DFT results

Task: estimate the r2SCAN+U result for dimanganese silicate (Pnma, No. 62).
Answer: average volume per atom 12 Å³ per atom
Experiment gives it a volume of 11.62 Å³/atom (diffraction).

Task: estimate the r2SCAN+rVV10 result for InZnCa<sub>4</sub>S<sub>4</sub> (I4/mmm, No. 139).
Answer: average volume per atom 24 Å³ per atom

Task: estimate the r2SCAN+D4 result for cadmium(II) telluride (I4<sub>1</sub>md, No. 109).
Answer: average volume per atom 28 Å³ per atom
When CdTe (F-43m) is measured, the volume is 34.01 Å³/atom (diffraction).

Task: estimate the GGA-PBE result for Au<sub>5</sub>Ba<sub>7</sub>P<sub>6</sub> (P3m1, No. 156) (non-spin-polarized).
Answer: average volume per atom 30 Å³ per atom

Task: estimate the GGA-PBE result for Nb3V3Sn2 (R32).
Answer: average volume per atom 17 Å³ per atom

Task: estimate the r2SCAN+rVV10 result for MnMg<sub>2</sub>C<sub>2</sub> (P-3m1, No. 164).
Answer: average volume per atom 13 Å³ per atom

Task: estimate the r2SCAN+rVV10 result for Ca2TeSe (P4/nmm).
Answer: average volume per atom 29 Å³ per atom

Q: What does r2SCAN+rVV10 give for Ni<sub>2</sub>KSe<sub>2</sub> (I4/mmm, No. 139)?
A: The average volume per atom is 20 Å³ per atom.
In the lab, it shows a volume of 20.49 Å³/atom (diffraction).